Calculated properties

At the GGA-PBE level, MgCaSi2O6 in R-3 shows an electron effective mass of 0.53 m0.

According to DFT-LDA, BeSO4 in I-4 (+2.4% biaxial strain in the (001) plane) has an electron effective mass of 0.62 m0.

According to DFT-LDA, CaCN2 in R-3m (in the CdCN2 lattice) has an electron effective mass of 0.58 m0.

According to GGA-PBEsol, spinel Mg2GeO4 has an electron effective mass of 0.33 m0.

According to GGA-PBEsol, rhombohedral perovskite NbKO3 has an electron effective mass of 0.65 m0.

According to PBE+D4, Au2S in Pn-3m (under 4 GPa) has an electron effective mass of 0.17 m0.

According to GGA-PBE, Na3As-type Na3Sb has an electron effective mass of 0.07 m0.

According to r²SCAN, rorisite (CaFCl) in P4/nmm (-1.5% biaxial strain in the (001) plane) has an electron effective mass of 0.65 m0.

At the r²SCAN level, calcite-type ScBO3 (under 1.5 GPa) shows an electron effective mass of 1.46 m0.

At the GGA-PBEsol level, TiSiC2 in P-4m2 shows an electron effective mass of 0.50 m0.

When KTaO3 (Pm-3m) is measured, the electron mass is 0.8 m_e (perovskite, density-of-states, Seebeck coefficient). According to GGA-PBE, KTaO3 in Pm-3m has an electron effective mass of 0.40 m0.

According to DFT-LDA, NaNCO in R3m (+1.5% biaxial strain in the (0001) plane) has an electron effective mass of 0.65 m0.

According to LAK, Al2PSb in P-4m2 (remark: doubtful) has an electron effective mass of 0.27 m0.

According to PBEsol+D3(BJ), T2-MgAl2C2 in P-3m1 (+2% uniaxial strain along [11-20]) has an electron effective mass of 0.36 m0.

At the GGA-PBEsol level, MgCdTe2 in R3m shows an electron effective mass of 0.11 m0.

According to LDA (VWN), rock-salt MgS in Fm-3m has an electron effective mass of 0.34 m0.

At the WC level, wurtzite GeC shows an electron effective mass of 0.34 m0.

Experimentally, unstrained C (diamond, Fd-3m) has an electron mass of 0.386 m_e (single crystal, conductivity, time-resolved cyclotron resonance). According to revPBE, cubic diamond (C) (+1.6% biaxial strain parallel to (001)) has an electron effective mass of 0.40 m0.

According to r²SCAN, NbLuO4 in I4_1/amd has an electron effective mass of 1.02 m0.

At the DFT-LDA level, Al2InN3 in I-4m2 shows an electron effective mass of 0.22 m0.

According to GGA-PBEsol, cubic AgCs2SbCl6 (under 2 GPa) has an electron effective mass of 0.35 m0.

In experiments on ZnO (P63mc) at ambient pressure, the electron mass is 0.24 mₑ. According to GGA-PBEsol, zinc-blende ZnO (under 6 GPa) has an electron effective mass of 0.13 m0.

At the DFT-LDA level, Mg6Sb3As in Cm (remark: doubtful: the gap is so narrow that the bands may be inverted) shows an electron effective mass of 0.23 m0.

According to GLLB-SC, vacancy-ordered double perovskite SnCs2Cl6 has an electron effective mass of 0.72 m0.